Calculated properties

formula	symmetry	case	lab value	theory	remark	result
BaSc₂Zr	P6̄m2	-	-	PBEsol	doubtful	average electron speed at the Fermi level 2.114 10⁵ m/s
Sc₂GeSiO₇	Cm	-	-	LDA	-	mean atomic volume 11.5 A^3/atom
ordered Zr₀.₂₅Ti₀.₇₅O₂	Cmmm	under biaxial strain of -0.8% in the (010) plane	-	vdW-DF	-	hole eff. mass (directional harmonic avg.) 2.593 m₀
ordered W₀.₅Mo₀.₅Te₂	-	atomically thin sheet, in-plane uniaxial ε = +1.5%, ⊥ shortest lattice translation	-	PBEsol	-	E_strained − E_unstrained 2.181 meV/atom; σ2D (uniaxial, tensile positive) 1.304 N/m
Ti3GaN4	Pm-3m	on the lattice of ScTi3N4	-	rSCAN	-	N(E) within ~0.2 eV of EF 0.450 states/eV per atom
tetradymite-type Sb2SeTe2	R-3m	-	volume 30.32 Å³/atom (302 K, diffraction)	LDA	-	mean atomic volume 28.8 A^3/atom
Pt₂Cu₃	R3̄m	-	-	optB88-vdW	doubtful: it includes the strain energy of another functional's geometry	heat of formation -0.05 eV per atom
ZB indium(III) phosphide	-	under biaxial strain of -1.5% in the (001) plane	unstrained InP (zinc blende (B3), F-43m): highest zone-centre phonon 306.9 cm⁻¹ (confocal micro-Raman)	LDA	without LO-TO splitting	highest phonon wavenumber at q = 0 (without LO–TO splitting) 315 1/cm
rutile SnO2	P42/mnm	-	electronic permittivity 4.1 (approximate value), refractive index 2 (at 589 nm)	LDA	doubtful	⟨ε∞⟩ 4.458; mean long-wavelength refractive index 2.111
hexagonal gallium(III) nitride	-	-	volume 11.52 Å³/atom (diffraction)	PW91	-	mean atomic volume 11.8 A^3/atom
NaCuB₂Te₄	I422	-	-	PBE	-	mean atomic volume 23.4 A^3/atom
La₂RuAlO₆	P4/mmm	-	-	PBE	-	N(E) within ~0.2 eV of EF 0.358 states/eV per atom
Ti2GeSi3	C222	-0.75% uniaxial strain along [001]	-	r2SCAN	-	E_strained − E_unstrained 0.962 meV/atom; applied uniaxial stress (σ > 0 for tension) -2.809 GPa
low cristobalite (silicon dioxide)	-	-	SiO2 (P42/mnm): optical gap 8.75 eV (single crystal, 290 K, optical absorption threshold)	PBE0@PBE	-	computed minimum direct energy gap 8.028 eV
AlBN₂	Cm	-	-	PET-MAD-S 1.6 (machine-learned potential)	-	mean atomic volume 9.1 A^3/atom
beta-TaNO	P2₁/c	-	a = 4.967, b = 5.035, c = 5.183 Å (baddeleyite (monoclinic), 300 K, powder XRD, on the paper's own axes)	PBE	-	cell length a 5.008 angstrom; cell length b 5.066 angstrom; unit cell dimension c 5.226 angstrom; ρ_calc 10.72 g/cm³; average nearest-neighbour interatomic distance 2.036 angstrom; angle β between the conventional lattice vectors a and c 99.71 deg
K₂HgO₂	I4/mmm	uniaxial strain ∥ [110]: +0.5%	unstrained K2HgO2 (I4/mmm): a = 3.92, c = 13.974 Å (diffraction)	PBEsol	-	cell length a 3.901 angstrom; unit cell dimension c 13.93 angstrom; ρ_calc 4.869 g/cm³; average nearest-neighbour interatomic distance 2.238 angstrom; smallest first-neighbour distance of oxygen 1.980 angstrom; longest O–X distance (X = first-shell neighbor) 1.980 angstrom
GeSb2Te4	R-3m	-1.2% biaxial strain in the (0001) plane	-	PBEsol	-	perpendicular strain ε⊥ along the (0001) normal 1.406 %
YAlN₂	R3̄m	-	-	PET-MAD-S 1.6+D3(BJ) (machine-learned potential)	-	bulk elastic modulus 192 GPa
tetragonal rutile vanadium dioxide	-	-	-	PBEsol	-	N(E) within ~0.2 eV of EF 0.505 states/eV per atom; spin polarization P close to the Fermi level 83.03 %; maximum site-projected spin moment 0.801 μB
Ti₄CdSnC₂	P6̄m2	-	-	PBE	-	mean atomic volume 15.1 A^3/atom
zinc silicate	Pbam	-	Zn2SiO4 (willemite, R-3): band gap 5.4 eV	LDA	-	computed minimum direct energy gap 2.533 eV
Ru2RhAgAl4	R-3m	-	-	SevenNet-0 (machine-learned potential)	-	Voigt–Reuss–Hill shear modulus 41.97 GPa; Hill-averaged Young's modulus 116.6 GPa; elastic stiffness c11 230.7 GPa; elastic stiffness c12 148.5 GPa; elastic stiffness c13 144.9 GPa; elastic stiffness c33 240.4 GPa
ordered Sn₀.₂₅Ge₀.₁₂₅Si₀.₆₂₅	Pm	-	-	r2SCAN+rVV10	doubtful: it includes the strain energy of another functional's geometry	heat of formation 0.15 eV per atom
TaBGe2	P3m1	-	-	r2SCAN	-	heat of formation 0.28 eV per atom
ScAlN2	P3m1	on the lattice of AlGaN2	-	PBE	without LO-TO splitting	highest phonon wavenumber at q = 0 (without LO–TO splitting) 757 1/cm
Cd6Se5Te	Cm	-	-	bond-order (force field)	-	bulk elastic modulus 49 GPa
InGaS₃	Cm	-	-	PET-MAD-S 1.6 (machine-learned potential)	doubtful: it relaxed to a cell whose proportions differ from the given one's by over 8%	minimum optical phonon frequency ω_min at the Γ point (imaginary modes negative) 46.01 1/cm
FeBr2	-	sheet, on the lattice of FeCl2	-	LDA	-	N(E) within ~0.2 eV of EF 0.803 states/eV per atom; spin polarization P close to the Fermi level -99.99 %; maximum site-projected spin moment 3.417 μB
L12 Ni₃Pt	-	-	-	LAK	-	N(E) within ~0.2 eV of EF 1.129 states/eV per atom; average electron speed at the Fermi level 2.848 10⁵ m/s; spin polarization P close to the Fermi level -76.06 %; maximum site-projected spin moment 0.999 μB
PbSrSn2O6	P4/mmm	-	-	PBE	-	me* 0.22 m₀
TiSi2-type titanium digermanide	-	-	density 6.69 g/cm³ (TiSi2 type, X-ray), a = 8.611, b = 5.031, c = 8.789 Å (powder XRD, on the paper's own axes)	PBE	-	ρ_calc 6.618 g/cm³; average nearest-neighbour interatomic distance 2.641 angstrom; cell length a 5.070 angstrom; cell length b 8.661 angstrom; unit cell dimension c 8.829 angstrom; minimum distance from Ti to any other atom 2.641 angstrom